First-principles data

DFT-PBEsol predicts that Pt2IrIn (P4/mmm) has a volume of 15.7 Å³/atom. DFT-r2SCAN predicts that AlCo₂Ta (P4/mmm) has a net magnetic moment of 0.50 μB/atom. Experimentally, AlCo2Ta (phase not stated) has a saturation moment per atom of 0.375 μB (at 4.2 or 5 K). GW (G0W0 from PBE) gives galena (PbS) (Fm3̄m) (-0.5% (001) biaxial strain) a calculated band gap of 0.79 eV. In experiments on unstrained PbS (Fm-3m), the band gap is 0.41 eV (powder, diffuse reflectance). rev-vdW-DF2 predicts that MoS₈TiZr₂ (P2/m) (uniaxially strained by -2% along [100]) has a lattice constant a of 5.899 Å, a lattice constant b of 3.478 Å, a lattice constant c of 11.54 Å, a density of 4.088 g/cm³, a mean distance to the nearest neighbour of 2.457 Å and a shortest distance from Mo to its first shell of neighbours of 2.451 Å. DFT-PBE gives a sheet of HfSe2 a mean distance to the nearest neighbour of 2.685 Å, a height between the outermost atoms of 3.147 Å, a lattice constant a of 3.768 Å and a mean distance from the Hf site to its 6 nearest neighbours of 2.685 Å. PBE+D3(BJ) predicts that CaI₂O₂Zr (P4mm) (2 GPa) has a lattice constant a of 3.780 Å, a lattice constant c of 8.768 Å, a density of 5.529 g/cm³ and a mean distance to the nearest neighbour of 2.504 Å. DFT-PBEsol gives SrCaNCl (R3m) (+2.4% biaxial strain in the (0001) plane) a calculated band gap of 2.18 eV. DFT-PBE gives CdF₃HMg (Cmcm) (6 GPa) a calculated band gap of 4.62 eV. DFT-PBE gives TiHfCN (P4/mmm) (+2.25% biaxial strain in the (001) plane) a density of states within about 0.2 eV of the Fermi level of 0.305 states/eV per atom, a mean Fermi velocity of 6.495 10⁵ m/s, an energy relative to the unstrained cell of 20.48 meV/atom and a mean in-plane stress, positive in tension of 12.70 GPa. revPBE+D3(BJ) gives Ag₂Ba₂CS (P6̄m2) a formation energy of -0.09 eV/atom. DFT-PBEsol predicts that Ag₂Cl₃K (Immm) has a calculated smallest direct gap of 1.514 eV. DFT-PBEsol predicts that Al₉Ti₂W (P4/mmm) (uniaxially strained by -2.4% along [001]) has a lattice constant a of 3.993 Å, a lattice constant c of 11.41 Å, a density of 4.768 g/cm³, a mean distance to the nearest neighbour of 2.738 Å, a shortest distance from Al to its first shell of neighbours of 2.710 Å and a longest distance from Al to its first shell of neighbours of 2.824 Å. PBEsol+D3(BJ) gives CdS (P6̄m2) (remark: doubtful: it includes the strain energy of another functional's geometry) an energy relative to the wurtzite structure of 196.9 meV/atom. MACE-MPA-0 (machine-learned potential) predicts that NiPdPt₂Si₄ (Pm) (+1.5% (001) biaxial strain) has an energy relative to the unstrained cell of 4.373 meV/atom and a mean in-plane stress, positive in tension of 3.169 GPa. AM05 gives LaLuAl2O6 (I-42m) a volume of 10.3 Å³/atom. PET-OMat-S (machine-learned potential) predicts that Si₄TiW₂Zr (Pmm2) (8 GPa) has a volume of 15.0 Å³/atom. DFT (LDA) predicts that HfZr2O6 (Immm) has a calculated band gap of 3.39 eV. PBE+D3(BJ) predicts that NaBiS2 (R-3m) has a calculated band gap of 1.50 eV. As measured, NaBiS2 (alloy, Fm-3m) has a band gap of 1.4 eV (nanostructure, optical absorption). DFT-PBE gives NbRh2 (P6422) (at 4.5 GPa) a lattice constant a of 4.827 Å, a lattice constant c of 6.776 Å, a density of 10.88 g/cm³ and a mean distance to the nearest neighbour of 2.646 Å. DFT-PBE predicts that AlAsPTl (Pmm2) (remark: doubtful) has a shear modulus (Hill average) of 30.03 GPa, a Young's modulus (Hill average) of 76.46 GPa, a Poisson's ratio (Hill average) of 0.273, a longitudinal speed of sound in a polycrystal of 4.207 km/s, a transverse speed of sound in a polycrystal of 2.351 km/s and an elastic Debye temperature of 263.8 K. DFT (LDA) predicts that S₄TiZr (I4̄m2) (remark: doubtful) has a density of states within about 0.2 eV of the Fermi level of 0.123 states/eV per atom. SevenNet-0 (machine-learned potential) predicts that CrHfN₃Ti (P3m1) (+2% (0001) biaxial strain) has a volume of 10.4 Å³/atom. HSE06@PBE gives Bi₄SnTe₇ (P3̄m1) (+1.5% (0001) biaxial strain) (remark: doubtful: the step to a band edge, which was taken from another method's bands, may not hold here) a calculated smallest direct gap of 0.457 eV. DFT-PBEsol gives CaF2-type NiSi₂ a lattice constant a of 5.390 Å, a density of 4.872 g/cm³ and a mean distance to the nearest neighbour of 2.334 Å. In experiments on it, a = 5.395 Å (fluorite) and the density is 4.84 g/cm³ (C1 (CaF2 type)).